DFT results

At the r2SCAN+D3(BJ) level, rock-salt ClCs shows a formation energy of -2.29 eV/atom. Experiment gives ClCs (Pm-3m) a formation enthalpy of -443.1 kJ/mol (298.15 K, evaluated thermochemical data).
At the optB88-vdW level, cuprite Cu₂O (+2.4% biaxial strain in the (111) plane) (remark: without LO-TO splitting) shows a highest zone-center phonon frequency of 622 cm-1. When unstrained Cu2O (Pn-3m) is measured, the highest zone-centre phonon is 79 meV (Γ4- (Γ15-) mode).
According to HSEsol, anatase-type O₂Sn (space group I4₁/amd) has a computed smallest direct gap of 3.666 eV. As measured, O2Sn (P42/mnm) has a band gap of 3.5 eV (approximate).
At the EAM (force field) level, AlCu (space group P4/mmm) (on the lattice of TiAl) (remark: without LO-TO splitting) shows a highest zone-center phonon frequency of 159 cm-1.
At the r2SCAN meta-GGA level, cubic O₃SrTi (space group Pm3̄m) (at 4.5 GPa) shows a computed band gap of 2.31 eV. In the lab, O3SrTi (Pm-3m) at ambient pressure shows a band gap of 3.2 eV (powder, photoelectrochemical photocurrent spectrum).
At the r2SCAN meta-GGA level, Nb₂Pd₃Se₈ (space group Pbam) (+2% biaxial strain in the (001) plane) shows a hole mass (harmonic mean over directions) of 0.798 m_e, an energy relative to the unstrained cell of 2.091 meV/atom and a mean in-plane stress, positive in tension of 0.811 GPa.
According to r2SCAN meta-GGA, AlCGaO (space group R3m) (at 10 GPa) has a volume of 11.2 Å³/atom.
At the DFT (PBE) level, AlGaO₃ (space group Cm) (-2% biaxial strain in the (001) plane) shows a mean electron effective mass of 0.32 m_e.
According to DFT (PBE), Ruddlesden-Popper CoLa₂O₄ (space group I4/mmm) (-2% uniaxial strain along [100]) has a density of states within about 0.2 eV of the Fermi level of 0.412 states/eV per atom, a spin polarisation near the Fermi level of -62.87 % and a largest spin moment on one atom of 1.738 μB. In the lab, unstrained CoLa2O4 (phase not stated) shows an ordered moment of 2.9 μB (single crystal, for Co, same in both magnetic phases, not corrected for zero-point reduction, neutron diffraction).
According to r2SCAN meta-GGA, TiW7 (space group P2/m) has a mean distance from the W site to its 8 nearest neighbours of 2.745 Å.
At the PBE+U level, F₄K₂Ni (space group I4/mmm) shows a volume of 15.6 Å³/atom. When it is measured, the volume is 14.99 Å³/atom (diffraction).
According to r2SCAN meta-GGA, an atomically thin sheet of ordered GaTe₀.₅Se₀.₅ (+1% biaxial strain in its plane) has an energy relative to the unstrained cell of 1.520 meV/atom and a mean in-plane stress, positive in tension of 0.867 N/m.
According to PET-OMat-S (machine-learned potential), HfTiS2Se2 (space group C2) (on the lattice of HfSnS2Se2) (remark: without LO-TO splitting) has a highest zone-center phonon frequency of 383 cm-1.
At the LAK level, ordered LiBr₀.₅Cl₀.₅ (space group Fd3̄m) (remark: doubtful: it includes the strain energy of another functional's geometry) shows an energy relative to the P4/mmm order of -4.763 meV/atom.
At the DFT (PBEsol) level, ScGaN2 (space group P4/mmm) (remark: without LO-TO splitting) shows a highest zone-center phonon frequency of 553 cm-1.
At the DFT (PBEsol) level, Pb2FeNbO6 (space group Pmm2) (spins ferromagnetic) shows a volume of 12.7 Å³/atom.